With GW (G0W0 from PBE), we obtain for zinc-blende magnesium oxide a calculated smallest direct gap of 5.819 eV. In the lab, MgO (Fm-3m) shows a band gap of 7.8 eV.
With GW (G0W0 from PBE), we obtain for Rb5Cl4I [P4/mmm] a calculated smallest direct gap of 6.228 eV.
With DFT-r2SCAN, we obtain for lanthanum scandium oxide (La3ScO6) [Cm] a calculated smallest direct gap of 4.101 eV.
Calculations on AlN [P-6m2] with B3LYP yield a calculated smallest direct gap of 3.342 eV. As measured, AlN (F-43m) has a smallest direct gap of 5.93 eV (film, spectroscopic ellipsometry).
Calculations on In4Cl3Br [P4/mmm] (4.5 GPa) with LDA (VWN) yield a calculated smallest direct gap of 0.311 eV.
Calculations on MoSeTe [P-6m2] with PBE+D3(BJ) yield a calculated smallest direct gap of 0.682 eV.
With WC, we obtain for Li4SrSe2I2 [P4/mmm] (strained +4.5% in shear between [001] and [100]) a calculated smallest direct gap of 2.050 eV.
With HSE06@PBE, we obtain for barium zirconium tin oxide (Ba3ZrSn2O9) [P4/mmm] ([001] axis strained uniaxially by -0.5%) a calculated smallest direct gap of 3.505 eV.